germanium-I | revTPSS (remark: without LO-TO splitting) | highest optical phonon frequency at Γ: 306 cm-1 [expt.: highest zone-centre phonon 300.5 cm⁻¹ (diamond cubic, 300 K, micro-Raman spectroscopy)]